DFT results

## cadmium metastannate (R-3c), +1% equibiaxial strain in (0001)
r²SCAN results
computed minimum direct band gap: 1.373 eV
lab value: unstrained CdSnO3 (Pnma): band gap 3.0 eV (powder)

## strontium molybdate(VI) (I41/a), at 16 gigapascals
GLLB-SC results
computed minimum direct band gap: 6.067 eV

## Cd2PbSe4Zn (Cm), (010) in-plane biaxial strain of +1.6%, no out-of-plane cell relaxation
HSE results
computed minimum direct band gap: 1.873 eV
energy difference ΔE with respect to the unstrained lattice: 4.091 meV atom⁻¹
average in-plane stress (tensile positive): 1.423 GPa

## Al2GaSe3 (C2/m), lattice parameters set to Al2GaS3 values
revM06 results
computed minimum direct band gap: 3.986 eV

## Mg2HgZnSeTe3 (Pmm2)
HSE results
computed minimum direct band gap: 1.775 eV

## elemental chlorine (Cmce)
r²SCAN+D4 results
computed minimum direct band gap: 3.119 eV

## BaHfO6Pb2 (P4mm)
optPBE-vdW results
computed minimum direct band gap: 0.908 eV

## ordered RuGe0.5Si0.5 (P21)
HSE results
computed minimum direct band gap: 0.786 eV
lab value: RuGe0.5Si0.5 (alloy, P213): band gap 0.2 eV (electrical transport)

## magnesium orthostannate (C2/m), +1.5% [100] uniaxial strain
r²SCAN results
computed minimum direct band gap: 3.465 eV

## chalcopyrite zinc silicon diphosphide
evGW0@r²SCAN results
computed minimum direct band gap: 2.052 eV
lab value: smallest direct gap 2.98 eV (chalcopyrite, A transition, pseudodirect material)

## AlAsIn2N4 (Pm)
SCAN results
computed minimum direct band gap: 0.757 eV

## AsSb5 (Cm), -1.6% equibiaxial strain in (001)
HSE06+D3(BJ) results
remark: doubtful
computed minimum direct band gap: 0.305 eV

## C18H8N4O2 (C2/m), +2% [100] uniaxial strain
DD-PBE0 results
computed minimum direct band gap: 3.757 eV

## AgCl5Na4 (Immm), lattice parameters set to KNa4Cl5 values
HSE results
computed minimum direct band gap: 4.432 eV
shear modulus (VRH average): 8.28 GPa
E_VRH: 21.42 GPa
ν (Hill average): 0.294
longitudinal sound velocity vl (polycrystalline): 3.334 km s⁻¹
transverse elastic wave velocity in the polycrystal: 1.802 km s⁻¹

## Ag3PS4 (Pmn21), +6.75% shear strain between [001] and [010]
rSCAN results
computed minimum direct band gap: 1.468 eV
lab value: unstrained Ag3PS4 (Pmn21): band gap 2.43 eV (powder, diffuse reflectance)

## C4H6O2 (P21/c), at 3 GPa
RS-DDH results
computed minimum direct band gap: 8.838 eV

## GePb2SSn2Te4 (Imm2), (001) in-plane biaxial strain of +1%, no out-of-plane cell relaxation
HSE06@PBE results
computed minimum direct band gap: 0.980 eV

## As2C2Te3 (Pnma)
mTASK results
computed minimum direct band gap: 0.736 eV

## C13H9NSe (P212121), at 4 gigapascals
HSE06+D3(BJ) results
remark: doubtful: the cell isn't fully relaxed
computed minimum direct band gap: 2.954 eV

## AuF6Rb (R-3)
evGW0@r²SCAN results
computed minimum direct band gap: 7.524 eV

## sulphur (P21/c)
GW (G₀W₀@r²SCAN) results
computed minimum direct band gap: 4.199 eV

## CF5NS2 (P-1), at 4.5 GPa
r²SCAN+D3(BJ) results
computed minimum direct band gap: 3.362 eV

## Bi2IInS4 (C2/m)
LDA results
computed minimum direct band gap: 1.232 eV

## AgK5O2Se (P4/mmm), -1% [001] uniaxial strain
HISS results
computed minimum direct band gap: 3.405 eV
hole conductivity effective mass (directional harmonic mean): 1.580 mₑ